DFT results

When BiAlO$_4$ (space group Cmmm) is calculated with r²SCAN, the E$_g$ (r2SCAN, no SOC) is 0.44 eV.
When SrBr2·H2O (space group Pnma) is calculated with r²SCAN, the E$_g$ (r2SCAN, no SOC) is 5.03 eV.
When KCeGaS$_4$ (space group P2$_1$/m) is calculated with r²SCAN, the E$_g$ (r2SCAN, no SOC) is 0.48 eV.
When C8H10O4 (space group P-1) is calculated with r²SCAN, the E$_g$ (r2SCAN, no SOC) is 4.39 eV.
When TlYOSe (space group P4/nmm) is calculated with r²SCAN, the E$_g$ (r2SCAN, no SOC) is 1.06 eV.
When CsTl$_4$Br$_5$ (space group Immm) is calculated with r²SCAN, the E$_g$ (r2SCAN, no SOC) is 2.86 eV.
We ran r²SCAN on YCuTe$_2$ (space group P3m1) and found that its E$_g$ (r2SCAN, no SOC) is 0.78 eV. As measured, YCuTe2 (low-temperature trigonal, P-3m1) has a band gap of 0.6 eV (ceramic).
We ran r²SCAN on Tl4Sb2S5 (space group Cm) and found that its E$_g$ (r2SCAN, no SOC) is 1.08 eV.
We ran r²SCAN on barium hafnium sulfide (space group P4/mbm) and found that its E$_g$ (r2SCAN, no SOC) is 1.16 eV.
We ran r²SCAN on Na2BaSi2O6 (space group P21) and found that its E$_g$ (r2SCAN, no SOC) is 5.03 eV.
When Sr$_5$Cu$_2$O$_8$ (space group I4/mmm) is calculated with r²SCAN, the E$_g$ (r2SCAN, no SOC) is 0.82 eV.
When Fr$_2$BaNb$_2$O$_7$ (space group C2/m) is calculated with r²SCAN, the E$_g$ (r2SCAN, no SOC) is 2.53 eV.
We ran r²SCAN on potassium hexafluoroiodate (space group R-3) and found that its E$_g$ (r2SCAN, no SOC) is 4.22 eV.
When K$_4$GeO$_3$(NH$_2$)$_2$ (space group P2$_1$/c) is calculated with r²SCAN, the E$_g$ (r2SCAN, no SOC) is 3.15 eV.
We ran r²SCAN on BaCuSb (space group I41md) and found that its E$_g$ (r2SCAN, no SOC) is 0.38 eV.
We ran r²SCAN on boron monosulfide (space group R3m) and found that its E$_g$ (r2SCAN, no SOC) is 2.26 eV. In experiments on BS (rhombohedral (r-BS), R-3m), the optical gap is 3.1 eV (powder, absorption onset at 400 nm, p-type, UV-vis absorption).
When C10H12AgN5O3 (space group C2/c) is calculated with r²SCAN, the E$_g$ (r2SCAN, no SOC) is 2.92 eV.
When Hg$_9$(AsO$_4$)$_4$ (space group R3c) is calculated with r²SCAN, the E$_g$ (r2SCAN, no SOC) is 2.30 eV.
We ran r²SCAN on Sr2ZnN2 (space group I4/mmm) and found that its E$_g$ (r2SCAN, no SOC) is 1.14 eV.
When Rb$_3$Tl$_2$Br$_9$ (space group P-3m1) is calculated with r²SCAN, the E$_g$ (r2SCAN, no SOC) is 0.28 eV.
When CdBrF (space group P2$_1$/m) is calculated with r²SCAN, the E$_g$ (r2SCAN, no SOC) is 3.07 eV.
When Hf3Sn2S8 (space group C2/m) is calculated with r²SCAN, the E$_g$ (r2SCAN, no SOC) is 0.88 eV.
When ordered Ga$_{0.875}$Al$_{0.125}$Sb (space group F-43m) is calculated with r²SCAN, the E$_g$ (r2SCAN, no SOC) is 0.59 eV.
We ran r²SCAN on C$_{17}$H$_{16}$N$_2$O$_5$ (space group Cc) and found that its E$_g$ (r2SCAN, no SOC) is 1.55 eV.